Calculated properties

- Ti$_{4}$MoPt$_{3}$ (space group P4/mmm, no. 123): r²SCAN theoretical band gap 0.0 eV
- In$_{8}$P$_{3}$Sb$_{5}$ (space group Cm, no. 8), Cm order with 46% unlike pairs: vdW-DF-C09 theoretical band gap 0.0 eV
- HfSn$_{3}$O$_{8}$ (space group P2, no. 3), at 12 GPa: HSE06@PBE theoretical band gap 4.6 eV
- CrN (space group P6$_{3}$/mmc, no. 194), -3% uniaxial strain along [1-100]: rSCAN theoretical band gap 0.0 eV
- N (space group P6$_{3}$/mmc, no. 194), at 1.5 GPa: r2SCAN+D3(BJ) theoretical band gap 6.8 eV; vs experiment: N2 (Pa-3): optical gap = 8.5 eV (film, 6 K, VUV absorption)
- CaTl2CdF6 (space group P4/mmm), at 3 GPa: LDA theoretical band gap 3.5 eV
- NiPtAl2 (space group P4/mmm), +4.5% shear strain between [100] and [001]: HSE06 theoretical band gap 0.0 eV
- Co2WGe3 (space group P-4m2): PBEsol theoretical band gap 0.0 eV
- LiSbSe$_{2}$ (space group R$\bar{3}$m, no. 166): HSE06 theoretical band gap 1.0 eV
- In$_{7}$NAs$_{3}$Sb$_{3}$ (space group R3m, no. 160): HSE06 theoretical band gap 0.0 eV
- MgK$_{2}$SiTeSe$_{3}$ (space group Cm, no. 8), on the lattice of MgTl2SiTeSe3: HSE06 theoretical band gap 3.1 eV
- TaTi2Se6 (space group C2/m), -1.2% biaxial strain in the (001) plane: HSEsol theoretical band gap 0.0 eV